First-principles data

Compound  Symmetry  System  Method  Volume [Å³ per atom]  measured
hexagonal PdNi  P-6m2, #187  -0.75% (10-10) biaxial strain  AM05  12.6  -
CdI2-type CoBr2  -  -  rVV10  24.6  -
NaNb4O5F  P4/mmm  +1% biaxial strain in the (001) plane  optB88-vdW  13.3  -
monoclinic TiTa7  P2/m, #10  -  GGA-PBE  18.2  -
CuAu-ordered GaAlN2  P-4m2  +1.5% biaxial strain in the (110) plane  PBE+D3(BJ)  11.4  -
NbTaV2O8  Pmmm  -  MACE-MPA-0 (machine-learned potential)  11.6  -
monoclinic Mg2TiSn3O10  Cm, #8  +0.75% (001) biaxial strain  MACE-MPA-0 (machine-learned potential)  13.1  -
Zn3SSe2  Cmc21  -  Stillinger-Weber (force field)  21.9  -
monoclinic Ta3VO10  Pm, #6  at 9 gigapascals  WC  12.1  -
orthorhombic BaTiO3  Amm2, #38  -3% (010) biaxial strain  GGA-PBE  12.9  unstrained BaTiO3 (Amm2): volume 12.87 Å³/atom (diffraction)
wurtzite SiGe  P6_3mc, #186  at 4 gigapascals  Tersoff (force field)  20.4  -
orthorhombic Ba2TiSnO6  Pmm2, #25  -  GGA-PBEsol  13.5  -